With MACE-MPA-0 (machine-learned potential), we obtain for Zn on the B site (next to 3 N) in orthorhombic B4N3As (space group Pmm2, #25) (1 in 16) a substitution energy of 1.8 eV.
Calculations on tetragonal AgTe2Se (space group I4/mmm, #139) with DFT-PBE yield an energy of formation of 0.0 eV/atom.
Measurements on SrS (Fm-3m) find a bulk modulus of 58 GPa (powder). Calculations on rocksalt strontium sulfide with DFT-PBEsol yield a bulk modulus of 53 GPa.
With DFT-PBE, we obtain for the (11-20) surface of MgZnO2 (space group R-3m) (7.5 Å film) (remark: doubtful: it includes the strain energy of another functional's geometry) a surface energy of 1.8 J/m2.
With DFT-HSE06, we obtain for orthorhombic Sn2SSe (space group Pmn2_1, #31) a theoretical smallest direct gap of 1.507 eV.
With DFT (LDA), we obtain for Ta on the W site (site 2 of 3) in orthorhombic W5Mo (space group Cmmm, #65) (20% Ta) a density of states within about 0.4 eV of the Fermi level of 0.473 states/eV per atom.
With DFT (LDA), we obtain for the (100) surface of PdNiSi2 (space group P21) (4.5 Å film) a work function of 5.0 eV.
With LAK, we obtain for rhombohedral GaAlP2(11-20) surface (space group R3m, #160) (11.7 Å film) an ionization energy of 6.0 eV.
Calculations on tetragonal SnSi2(110) surface (space group I4/mmm, #139) (4.7 Å film) with DFT-PBEsol yield a work function of 4.3 eV.
With DFT-r2SCAN, we obtain for a neutral C monovacancy (site 3 of 3) in tetragonal SnSi4C5 (space group I-4m2, #119) (50-atom cell) a mean outward shift of the defect site's first shell of neighbours of -0.062 Å and a largest shift of a host atom of 0.216 Å.
Calculations on tetragonal CrFeAs (space group P4/nmm, #129) with MACE-MPA-0 (machine-learned potential) yield a bulk modulus of 144 GPa.
Calculations on Ta3NbAs6P2 (space group Cm) with DFT-r2SCAN yield a theoretical band gap of 0.0 eV.
With PW91, we obtain for the (001) surface of rock-salt PbTe (space group Fm-3m) (16.1 Å film) (remark: doubtful: it includes the strain energy of another functional's geometry) a surface energy of 0.2 J/m2.
Calculations on hexagonal close-packed rhodium(11-20) surface (9.5 Å film) with DFT-PBEsol yield a density of states within about 0.2 eV of the Fermi level of 1.916 states/eV per atom.
Experiment gives SnS2 (P-3m1) an ionisation energy of 6.44 eV (single crystal, 300 K, slight surface contamination, possible band bending, XPS). Calculations on a free-standing 2D crystal of 4H-tin disulfide (1 layer) with PBEsol+D3(BJ) yield an ionization energy of 6.8 eV.
With rVV10, we obtain for a free-standing 2D crystal of rhombohedral CdGeSe3 (space group R3m, #160) (3 layers) a cleavage energy of 0.6 J/m2.